LiFeP (P4/nmm): theory against experiment

Superconducting temperature
- calculated, anisotropic Eliashberg theory in PBEsol: 0 K
- calculated, isotropic Eliashberg theory in PBEsol: 0 K
- measured: 4.9 K (at the transition's onset, by radio-frequency susceptibility, on a single crystal)

Lattice constant a
- calculated, DFT (PBEsol): 3.66 Å
- calculated, DFT (PBE): 3.691 Å
- calculated, r2SCAN meta-GGA: 3.672 Å
- measured: 3.696 Å (single crystal)
- measured: 3.692 Å (powder X-ray diffraction)
- measured: 3.694 Å (tetragonal Cu2Sb type, powder X-ray diffraction)

Lattice constant c
- calculated, DFT (PBEsol): 5.864 Å
- calculated, r2SCAN meta-GGA: 5.837 Å
- calculated, DFT (PBE): 5.862 Å
- measured: 6.041 Å (single crystal)